## YAl(BO3)2 [R-3, no. 148], temperature: 300
r²SCAN results
lattice thermal conductivity in its best direction at 300 K by the Boltzmann equation in r2SCAN: 12.51 W/(m K)
mean lattice thermal conductivity with one isotope of each element at 300 K by the Boltzmann equation in r2SCAN: 11.71 W/(m K)
share of the heat-carrying phonons' scattering that is by four-phonon collisions at 300 K by the Boltzmann equation in r2SCAN: 3.7 %
free path beyond which half of the heat is carried at 300 K by the Boltzmann equation in r2SCAN: 48.9 nm
lattice thermal conductivity along a at 300 K by the Boltzmann equation in r2SCAN: 12.51 W/(m K)
lattice thermal conductivity along b at 300 K by the Boltzmann equation in r2SCAN: 12.51 W/(m K)

## vacancy-ordered double perovskite rubidium hexachlorotitanate [Fm-3m, no. 225]
r²SCAN+rVV10 results
volume: 26.5 Å³ per atom
observed: volume = 27.13 Å³/atom (diffraction)

## beryllium aluminate [Fd-3m, no. 227]
r²SCAN results
density: 3.71 g/cm³
energy above competing phases: 54 meV/atom
cohesive energy: 6.37 eV/atom
observed: BeAl2O4 (chrysoberyl, Pnma): density = 3.71 g/cm³

## 1T'-molybdenum ditelluride
r²SCAN+rVV10, harmonic results
lowest phonon among the waves that double the cell (negative if imaginary) by r2SCAN: 5 cm⁻¹
highest phonon at Γ without the LO shift by r2SCAN: 280 cm⁻¹
lowest optical phonon at Γ (negative if imaginary) by r2SCAN: 7 cm⁻¹
mean phonon frequency by r2SCAN: 149 cm⁻¹
zero-point energy by r2SCAN: 27.8 meV per atom
ratio of the lowest phonon gap's upper edge to its lower (1 if there is no gap) by r2SCAN: 1.06
observed: MoTe2 (1T' monolayer, P21/m): highest zone-centre phonon = 271 cm⁻¹ (monolayer, Raman spectroscopy)

## AlNOF4 [P21, no. 4]
the Bethe-Salpeter equation for an X-ray absorption spectrum (on r²SCAN's bands) results
cross-section at the first peak of the O K edge by the Bethe-Salpeter equation: 9.15 Mb

## CsPtTe [Pnma, no. 62]
r²SCAN results
formation energy: -0.74 eV per atom

## Ti7MnFe16Si8 [Fm-3m]
r²SCAN results
density: 7.01 g/cm³
energy above competing phases: 20 meV/atom
cohesive energy: 5.10 eV/atom
states at Fermi level: 0.25 per eV per atom

## Ag2MgSiS4 [Pmn21, no. 31]
r²SCAN results
bulk modulus: 60 GPa

## Mg2TeS [R3m, no. 160]
r²SCAN+rVV10 results
bulk modulus: 47 GPa

## In7AlP8 [F-43m, no. 216]
r²SCAN+rVV10 results
bulk modulus: 73 GPa

## La3Cu3Bi2Sb2 [I213]
HSE results
calculated band gap: 0.50 eV

## Ti5SnTe2 [I4/mcm, no. 140], (3 2 1) slab
r²SCAN+rVV10 results
surface energy: 1.16 J/m²